Computed values

1. Al2GaInN4 (space group P3m1, no. 156), 3 + 3 superlattice: HSE06@PBE calculated band gap 1.63 eV
2. CoFeMn (space group I4mm, no. 107): DFT (PBE) calculated band gap 0.00 eV
3. Hf2HgZnO6 (space group R-3, no. 148), 2 + 2 superlattice: PBE0@PBE calculated band gap 4.24 eV
4. FeMo (space group Pm-3m), 1 + 1 superlattice: DFT (PBE) calculated band gap 0.00 eV
5. GaInSSe, free-standing 2D crystal, two layers, parallel, Se over S: PBE+rVV10L calculated band gap 1.30 eV
6. HfTiTaNbN4 (space group P2/m), 1 + 1 superlattice: DFT (PBE) calculated band gap 0.00 eV
7. NiPtSi (space group F-43m, no. 216): DFT (LDA) calculated band gap 0.00 eV; vs measured: NiPtSi (P-62m): band gap 0 eV (metallic, no gap)
8. ZrTiN2 (space group C2/m): DFT (r2SCAN) calculated band gap 0.00 eV
9. TiCu2Li2S4 (space group Cm, no. 8), 2 + 2 superlattice: r²SCANh calculated band gap 2.44 eV
10. WSeTe, free-standing 2D crystal, two layers, turned 180°, Te over W: hybrid DFT (HSE06) calculated band gap 1.23 eV
11. indium(II) sulfide, free-standing 2D crystal, two layers, turned 180°, S over a hollow: PBEsol+D3(BJ) calculated band gap 1.24 eV
12. Li2CuAgF4 (space group P-6m2), 1 + 1 superlattice: DFT (PBE) (remark: doubtful: so small a gap may close between the k-points) calculated band gap 0.02 eV
13. lead monoselenide, free-standing 2D crystal, two layers, turned 180°, Pb over a hollow: WC calculated band gap 0.35 eV
14. AlGaIn2As4 (space group Cm, no. 8): GLLB-SC calculated band gap 0.71 eV
15. InSbSe2Te, sheet, two layers, turned 180°, Te over Se: hybrid DFT (HSE06) calculated band gap 0.19 eV
16. cubic CsPbCl3 (space group Pm-3m): hybrid DFT (HSE06) calculated band gap 2.61 eV